Calculated properties

Q: What does DFT-PBEsol give for CsCaSbCl$_{6}$ (space group P312)?
A: The formation energy per atom is -1.7 eV/atom.

Q: What does OFR2 give for Ni$_{7}$Al (space group Fm-3m)?
A: The formation energy per atom is -0.2 eV/atom.

Task: estimate the HSE06+D3 result for C$_{10}$H$_{8}$N$_{2}$S$_{2}$ (space group P2$_{1}$/c) (at 1 GPa).
Answer: average volume per atom 10 Å3/atom
When C10H8N2S2 (P21/c) at ambient pressure is measured, the volume is 10.94 Å³/atom (153 K, diffraction).

Q: What does WC give for Nb$_{2}$MoS$_{8}$ (space group C2/m)?
A: The DOS within ~0.4 eV of E$_{F}$ is 0.529 states/eV per atom.